First-principles data

formula  space group  method  volume per atom [Å³ per atom]  lab value
chromium iron carbide (Cr21Fe2C6)  Fm-3m  r²SCAN  10.2  -
niobium nitride (Nb32N3)  P2/m  r²SCAN  17.0  -
cesium copper bromide (Cs3Cu2Br5)  Pnma  r2SCAN+rVV10  34.6  volume 35.68 Å³/atom (diffraction)
C14H18N2OS  P-1  r2SCAN+rVV10  8.9  -